First-principles data

Crystal	Symmetry	Case	Functional	Remark	Result	expt.
Bi2MgPtO6	P21/c	-	r²SCAN with spin–orbit coupling	-	intrinsic conductivity normalised by the scattering time τ along the axis of highest σ at 900 K 0.00048 ×10¹⁸ per Ω m s; second-largest principal value of intrinsic σ/τ at 900 K 0.00032 ×10¹⁸ per Ω m s; smallest principal value of intrinsic σ/τ at 900 K 0.00032 ×10¹⁸ per Ω m s	-
Ba2SrBiO6 (barium strontium bismuth oxide)	P21/c	-	DFT (r2SCAN)	-	mean phonon frequency 229 cm-1; Debye characteristic temperature from the first moment of the phonon spectrum 439 K; widest phononic band gap 99 cm-1; zero-point vibrational energy 42.5 meV atom⁻¹; constant-volume specific heat capacity at 298 K 0.328 J/g·K	-
Zn4SeS3	R3m	holes	r²SCAN with spin–orbit coupling	-	S (300 K, doping 1e+18 cm⁻³) 454 μV K⁻¹; S (300 K, doping 1e+19 cm⁻³) 258 μV K⁻¹; S (300 K, doping 1e+20 cm⁻³) 84 μV K⁻¹; S (300 K, doping 1e+21 cm⁻³) 32 μV K⁻¹	-
chalcopyrite cadmium silicon phosphide	-	-	DFT (r2SCAN)	-	pressure dependence ∂ν_i/∂P of the highest-frequency vibration 8.7 cm-1/GPa; −d ln ω_max/d ln V 1.51; minimum Grüneisen coefficient of vibrational modes with wavenumbers of at least 50 cm-1 -1.1; K_0 83 GPa	bulk modulus 97 GPa (chalcopyrite)
Cu2MgSiSeS3	Cm	-	DFT (r2SCAN)	signs depend on the cell's orientation	piezoelectric constant e11 0.00 C/m²; piezoelectric constant e12 -0.01 C/m²; piezoelectric constant e13 -0.02 C/m²; piezoelectric constant e15 0.20 C/m²; piezoelectric constant e24 -0.13 C/m²; piezoelectric constant e26 -0.02 C/m²	-
CoMnO4	Pmc21	-	r²SCAN+U+rVV10	-	cobalt phonon band centre 342 cm-1; manganese phonon band centre 332 cm-1; oxygen phonon band centre 500 cm-1	-
SrCa2N2 (strontium calcium nitride)	P-3m1	temperature: 300 K	DFT (r2SCAN)	-	heat-carrier mean free path (median) 3.1 nm; median heat-carrier speed 3.2 km/s; median phonon lifetime (heat-carrying modes) 1.1 ps	-
Bi2In4S9 (bismuth indium sulfide)	P-3c1	temperature: 300 K	DFT (r2SCAN)	-	frequency at 50% cumulative lattice thermal conductivity 29 cm-1; frequency at 90% cumulative lattice thermal conductivity 91 cm-1	-
Ba2Bi2O2Se3	C2/m	at 600 K	r²SCAN+rVV10	-	median group velocity v_g of the heat carriers in the most thermally resistive direction 1.0 km/s; median lifetime of heat-carrying phonons along the direction of lowest thermal conductivity 5.8 ps	-
YCu2ScTe4 (yttrium copper scandium telluride)	P2/m	-	r²SCAN+rVV10	-	rms displacement u_rms of Y along [100] at T = 298 K 0.110 angstrom; r.m.s. amplitude of vibration of yttrium parallel to the b axis at 298 K 0.098 angstrom; root-mean-square displacement of yttrium along the c axis at 298 K 0.102 angstrom; rms displacement u_rms of Cu along [100] at T = 298 K 0.130 angstrom; r.m.s. amplitude of vibration of copper parallel to the b axis at 298 K 0.125 angstrom; root-mean-square displacement of copper along the c axis at 298 K 0.126 angstrom	-
La3BeCrS7 (lanthanum beryllium chromium sulfide)	P63	-	DFT (r2SCAN)	-	max. phonon frequency 545 cm-1; highest long-wavelength LO phonon frequency ω_LO 535 cm-1; mean phonon frequency 218 cm-1; Debye characteristic temperature from the first moment of the phonon spectrum 418 K; widest phononic band gap 130 cm-1; zero-point vibrational energy 40.5 meV atom⁻¹	-
CeB4O6(OH)2Cl	Cc	-	r²SCAN+U and HSE06	-	ν of the strongest IR band 1392 cm-1; IR intensity of the most intense mode 1804 km/mol; infrared intensity sum 13763 km/mol; highest polar LO phonon frequency 3652 cm-1	-
Bi2MoO6	Cmce	-	DFT (r2SCAN)	has imaginary modes; without LO-TO splitting	highest Γ-point phonon frequency 921 cm-1	Bi2MoO6 (gamma, Pca21): highest zone-centre phonon 853 cm⁻¹ (powder, Raman)
Sr5As2OSe	Cmc21	-	r²SCAN+rVV10	-	max. phonon frequency 446 cm-1; highest long-wavelength LO phonon frequency ω_LO 405 cm-1; mean phonon frequency 141 cm-1; Debye characteristic temperature from the first moment of the phonon spectrum 271 K; widest phononic band gap 53 cm-1; zero-point vibrational energy 26.3 meV atom⁻¹	-
perovskite cesium calcium hydride	Pm-3m	-	DFT (r2SCAN)	-	√⟨u²⟩ per Cartesian component for Cs at 298 K 0.132 angstrom; √⟨u²⟩ per Cartesian component for Ca at 298 K 0.106 angstrom; √⟨u²⟩ per Cartesian component for H at 298 K 0.186 angstrom	-
ordered Mg0.5Cd0.5S	Pna21	temperature: 300 K	DFT (r2SCAN)	-	frequency at 50% cumulative lattice thermal conductivity 32 cm-1; frequency at 90% cumulative lattice thermal conductivity 79 cm-1	-